MgCdIn4Se8 [F-43m, #216]
functional: rSCAN
remark: doubtful: it includes the strain energy of another functional's geometry
E_form: -0.81 eV atom⁻¹

Mg4AuBi2Sb3 [Pm], -1.2% uniaxial strain along [100]
functional: PBE
atomic volume: 30.8 Å³/atom

Sr2TiRuO6 [P4/mmm], at 6 GPa
functional: r2SCAN
mean density of states in a window of roughly ±0.2 eV centred on EF: 0.125 states/eV per atom

anatase-type tin dioxide [I41/amd, #141]
functional: PBE
atomic volume: 14.5 Å³/atom
experimental value: SnO2 (P42/mnm): volume = 11.91 Å³/atom (diffraction)

α-boron [R-3m, #166]
functional: r2SCAN
hole effective mass (harmonic mean over directions): 0.274 m_0
experimental value: B (β-rhombohedral, R-3m): hole mass = 1.8 m_e

Cu3PSb [P-6m2, #187]
functional: PET-MAD-S 1.6 (machine-learned potential)
remark: without LO-TO splitting
highest Γ-point phonon frequency: 450 cm^-1

NbOCl3 [P-421m]
functional: r2SCAN+D3(BJ)
cell parameter a: 10.86 Å
crystallographic density Dx: 3.123 g/cm^3
experimental value: a = 10.896, c = 3.948 Å (X-ray diffraction); NbOCl3 (P42/mnm): density = 3.05 g/cm³

PdNi [R-3m, #166]
functional: LDA
E_form: 0.09 eV atom⁻¹

YScAlN3 [Cm, #8]
functional: PBEsol
remark: doubtful
CBM effective mass: 0.29 m_0

CsLuTi2O6 [Amm2, #38]
functional: r2SCAN
E_form: -3.14 eV atom⁻¹

ZrNbNi2 [Pm, #6]
functional: BLYP
mean density of states in a window of roughly ±0.2 eV centred on EF: 1.186 states/eV per atom
average electron speed at the Fermi level: 1.822 10⁵ m/s

Bi2SbTe3 [P3m1]
functional: LDA
atomic volume: 32.4 Å³/atom

ilmenite TiFeO3 [R-3]
functional: PBE
remark: doubtful: it includes the strain energy of another functional's geometry
structural energy difference relative to the Pnma form: -88.98 meV atom⁻¹

WMoO6 [P4mm, #99]
functional: vdW-DF2
remark: without LO-TO splitting
highest Γ-point phonon frequency: 955 cm^-1

CdPbSTe [R3m, #160]
functional: PBE
hole effective mass (harmonic mean over directions): 0.757 m_0

LiAlO2 [P41212], -1.6% biaxial strain in the (001) plane
functional: PBE
calculated energy gap: 4.58 eV

Al7GaN4P4 [Pm, #6]
functional: PBEsol
shortest P–X distance (X in the first shell): 2.229 Å
distance from P to its farthest first-shell neighbor: 2.452 Å

Cd2SSe [Pm, #6], -1.5% strain applied along the [100] axis
functional: HSE06@PBE
calculated minimum vertical band gap: 1.599 eV

Sc2TiAlO6 [P4/mmm, #123]
functional: rSCAN
mean density of states in a window of roughly ±0.2 eV centred on EF: 0.329 states/eV per atom

PbSi5C6 [P31m, #157]
functional: r2SCAN
calculated energy gap: 2.38 eV

elpasolite Rb2KScF6
functional: mBJ
calculated minimum vertical band gap: 8.574 eV

AuCuO4Cl2, sheet
functional: PBEsol
calculated minimum vertical band gap: 0.949 eV

ScAlO3 [R3c], -2.4% uniaxial strain along [0001]
functional: PBEsol
cell parameter a: 5.092 Å
c-axis lattice parameter: 12.83 Å
crystallographic density Dx: 4.149 g/cm^3
nearest-neighbor distance averaged over all atoms: 1.909 Å
shortest Sc–X distance (X in the first shell): 2.056 Å
distance from Sc to its farthest first-shell neighbor: 2.207 Å
experimental value: unstrained ScAlO3 (perovskite, Pnma): density = 4.28 g/cm³

wurtzite BeO [P63mc], +3.6% biaxial strain in the (0001) plane, other dimensions held
functional: HSE06
calculated energy gap: 8.49 eV
experimental value: unstrained BeO (P63mc): band gap = 10.5 eV (300 K, average over anisotropy)

K2SnBr3I3 [Fmm2, #42]
functional: r2SCAN
remark: doubtful
hole effective mass (harmonic mean over directions): 0.862 m_0

SnGe3Te4 [Cmmm, #65]
functional: MACE-MPA-0 (machine-learned potential)
E_form: -0.15 eV atom⁻¹

Zr5CN4 [I4/m, #87]
functional: PBEsol
remark: doubtful: it includes the strain energy of another functional's geometry
E_form: -1.79 eV atom⁻¹

body-centered cubic ruthenium
functional: PBE
atomic volume: 14.3 Å³/atom
experimental value: Ru (P63/mmc): volume = 13.55 Å³/atom (diffraction)

Zr3GeO8 [I-42m, #121], biaxially strained by -0.8% in the (001) plane
functional: LDA
atomic volume: 10.5 Å³/atom
experimental value: unstrained Zr3GeO8 (I-42m): volume = 10.91 Å³/atom (diffraction)

polar orthorhombic hafnium oxide [Pca21, #29], under biaxial strain of +3% in the (001) plane, other dimensions fixed
functional: SCAN
CBM effective mass: 1.83 m_0

NiAs-type nickel(II) telluride, biaxially strained by -1% in the (0001) plane
functional: SevenNet-l3i5 (machine-learned potential)
ΔE vs. the undeformed cell: 1.840 meV atom⁻¹
average in-plane stress (tensile positive): -1.607 GPa

InGa2Sb3 [Imm2, #44], biaxially strained by -1% in the (001) plane
functional: PBEsol
cell parameter a: 4.372 Å
cell length b: 13.12 Å
c-axis lattice parameter: 6.311 Å
crystallographic density Dx: 5.684 g/cm^3
nearest-neighbor distance averaged over all atoms: 2.664 Å
shortest Sb–X distance (X in the first shell): 2.638 Å